Crystal  Space group  Case  experimental value  Method  Static refractive index in the independent-particle approximation  Zero-frequency birefringence at the independent-particle level
pyrophanite (MnTiO3)  R-3  gap: HSE06, wavelength: 589, thickness: 500  refractive index 2.21 (at 589 nm, along c), size of the birefringence 0.27 (pyrophanite, at 589 nm)  r²SCAN+U with independent particles and HSE06's gap, at long wavelengths  2.25  0.115
Sr2Ti3O8  C2/m  gap: HSE06, wavelength: 589, thickness: 500  -  r²SCAN with independent particles and HSE06's gap, at long wavelengths  2.03  0.123
Na2ThF6  P321  gap: HSE06, wavelength: 150, thickness: 500  -  r²SCAN with independent particles and HSE06's gap, at long wavelengths  1.49  0.004
monoclinic Na$_3$Mg$_2$SbS$_6$  C2/m, No. 12  gap: HSE06, wavelength: 225, thickness: 500  -  r²SCAN with independent particles and HSE06's gap, at long wavelengths  2.28  0.112
rhombohedral Ba$_2$SrTeO$_6$  R-3, No. 148  gap: HSE06, wavelength: 180, thickness: 500  -  r²SCAN with independent particles and HSE06's gap, at long wavelengths  1.87  0.012
monoclinic Mg$_2$Hg$_2$TeSe$_3$  C2, No. 5  gap: HSE06, wavelength: 1064, thickness: 500  -  r²SCAN with independent particles and HSE06's gap, at long wavelengths  2.568  0.011
orthorhombic SrCd$_3$O$_4$  Cmmm, No. 65  gap: G0W0, wavelength: 589, thickness: 500  -  r²SCAN with independent particles and G0W0's gap, at long wavelengths  2.165  0.014
rhombohedral CdNi$_2$TeO$_6$  R3, No. 146  gap: HSE06, wavelength: 589, thickness: 500  -  r²SCAN+U with independent particles and HSE06's gap, at long wavelengths  2.039  0.021
CoSeCl  C2/m  gap: G0W0, wavelength: 193, thickness: 500  -  r²SCAN+rVV10 with independent particles and G0W0's gap, at long wavelengths  3.14  0.595
spinel ZnIn2O4  Fd-3m  gap: HSE06, wavelength: 589, thickness: 500  -  r²SCAN with independent particles and HSE06's gap, at long wavelengths  1.951  0.000
orthorhombic Al$_2$GeO$_4$  Ama2, No. 40  gap: HSE06, wavelength: 589, thickness: 500  -  r²SCAN with independent particles and HSE06's gap, at long wavelengths  1.75  0.091
SiSe2  Fdd2  gap: HSE06, wavelength: 589, thickness: 500  -  r²SCAN with independent particles and HSE06's gap, at long wavelengths  2.42  0.073
double perovskite NiMnSc$_2$O$_6$  -  gap: own, wavelength: 413, thickness: 200  -  r²SCAN+U with independent particles and r²SCAN+U's gap, at long wavelengths  2.50  0.087
orthorhombic Mg$_2$GeO$_4$  Cmc2$_1$, No. 36  gap: HSE06, wavelength: 420, thickness: 500  Mg2GeO4 (Fd-3m): refractive index 1.769 (powder, at 589 nm, grain immersion in white light)  r²SCAN with independent particles and HSE06's gap, at long wavelengths  1.782  0.021
K2NaTlO3  P21/c  gap: HSE06, wavelength: 250, thickness: 500  -  r²SCAN with independent particles and HSE06's gap, at long wavelengths  1.84  0.070
tetragonal Cu$_2$CdSiTe$_4$  I-42m, No. 121  gap: HSE06, wavelength: 589, thickness: 500  -  r²SCAN with independent particles and HSE06's gap, at long wavelengths  3.08  0.099